First-principles data

At the PBEsol level, N substituting for O in CaZrO3 (space group R-3) (1 in 18) shows a theoretical largest energy gap near the Fermi level of 3.444 eV and a theoretical energy of the lowest unoccupied state relative to the highest occupied state of 0.414 eV.
In experiments on undoped Sr3Ti2O7 (I4/mmm), the band gap is 3.14 eV (powder, UV-visible diffuse reflectance). According to PBEsol+U, Si substituting for Ti in Ruddlesden–Popper Sr3Ti2O7 (space group I4/mmm) (1 in 8) has a theoretical largest energy gap near the Fermi level of 2.131 eV and a theoretical energy of the lowest unoccupied state relative to the highest occupied state of 2.131 eV.